Computed values

With HSE, we obtain for Sr2Ir2ZnCd3 (space group Pm) a heat of formation of -0.17 eV/atom.
Calculations on HfIr2Ga (space group I4/mmm) with WC (remark: doubtful: it includes the strain energy of another functional's geometry) yield a heat of formation of -0.80 eV/atom.
Calculations on La2Rh (space group R-3m) with r²SCAN yield a heat of formation of -0.60 eV/atom.
With rVV10, we obtain for SnCdSeTe (space group Pmn21) a heat of formation of -0.37 eV/atom.
Calculations on ordered Hg0.8Cd0.2Se0.4Te0.6 (space group Imm2) with SOGGA yield a heat of formation of -0.19 eV/atom.
With GGA-PBEsol, we obtain for Mg2Y3Sn (space group P-3m1) a heat of formation of -0.38 eV/atom.
Calculations on YNiAs (space group P-6m2) with r²SCAN yield a heat of formation of -1.18 eV/atom.
Calculations on ordered Sc0.6Ga0.2In0.2N (space group Imm2) with GGA-PBEsol yield a heat of formation of -1.18 eV/atom.
Calculations on ScCu4Zn (space group F-43m) with PET-OMat-S (machine-learned potential) yield a heat of formation of -0.22 eV/atom.
Calculations on WAl3 (space group P4/mmm) with PET-OMat-S (machine-learned potential) yield a heat of formation of 0.05 eV/atom.
With PET-OMat-S (machine-learned potential), we obtain for LaCaSi4 (space group P6/mmm) a heat of formation of -0.46 eV/atom.
Calculations on Ti2AgAl3 (space group Cmmm) with GGA-PBEsol yield a heat of formation of -0.36 eV/atom.
Calculations on AgAl3Bi2Te2 (space group P-4m2) with LDA (remark: doubtful: it includes the strain energy of another functional's geometry) yield a heat of formation of -0.07 eV/atom.
Calculations on ordered PbGe0.4Si0.6 (space group R3m) with GGA-PBEsol yield a heat of formation of 0.31 eV/atom.
Calculations on LuC8 (space group P6/mmm) with r²SCAN+rVV10 yield a heat of formation of -0.01 eV/atom.
With GGA-PBEsol, we obtain for CGeSi8 (space group R3m) a heat of formation of 0.20 eV/atom.
Calculations on BaAl2Se4 (space group Cccm) with GGA-PBEsol yield a heat of formation of -1.29 eV/atom.
Calculations on La3Zn3SiGe2 (space group R32) with PET-OMAD-S (machine-learned potential) yield a heat of formation of -0.67 eV/atom.
With r²SCAN, we obtain for C3Si2 (space group Imm2) a heat of formation of 0.39 eV/atom.
With MACE-MPA-0 (machine-learned potential), we obtain for MoRh2Cu (space group I4/mmm) a heat of formation of -0.14 eV/atom.
Calculations on Cs2Zn2SnTe4 (space group C2/m) with MS0 yield a heat of formation of -0.66 eV/atom.
Calculations on Au5Tl (space group Cmmm) with PET-OMat-S (machine-learned potential) (remark: doubtful: it relaxed to a cell whose proportions differ from the given one's by over 8%) yield a heat of formation of 0.05 eV/atom.
Calculations on FeRuRh10 (space group C2/m) with r²SCAN (remark: not the ground state) yield a heat of formation of -0.02 eV/atom.
Calculations on ordered V4Mo0.5W0.5Al (space group I4/mmm) with LDA (remark: doubtful: it includes the strain energy of another functional's geometry) yield a heat of formation of -0.10 eV/atom.
Calculations on In3AlNAs3 (space group Cm) with HSE yield a heat of formation of -0.18 eV/atom.
Calculations on NbV2Rh3 (space group P4/mmm) with HSE (remark: doubtful: it includes the strain energy of another functional's geometry) yield a heat of formation of -0.48 eV/atom.
Calculations on Ti2NbAl2 (space group Amm2) with PET-OMAD-S (machine-learned potential) yield a heat of formation of -0.21 eV/atom.
When SrSi2 (I41/amd) is measured, the formation enthalpy is -120.9 kJ/mol (298 K, Knudsen effusion mass spectrometry and weight loss). Calculations on strontium disilicide (space group P63/mmc) with HSE (remark: doubtful: it includes the strain energy of another functional's geometry) yield a heat of formation of -0.33 eV/atom.
With SevenNet-l3i5 (machine-learned potential), we obtain for Zr2Mo3Ir (space group R-3m) a heat of formation of -0.36 eV/atom.
Calculations on ScZrSnC (space group P-6m2) with BEEF-vdW yield a heat of formation of -0.77 eV/atom.
Calculations on ordered Hf0.5Ti0.5GaSb (space group Imma) with r²SCAN yield a heat of formation of -0.34 eV/atom.
Calculations on V2Ni3 (space group I4/mmm) with BEEF-vdW yield a heat of formation of -0.15 eV/atom.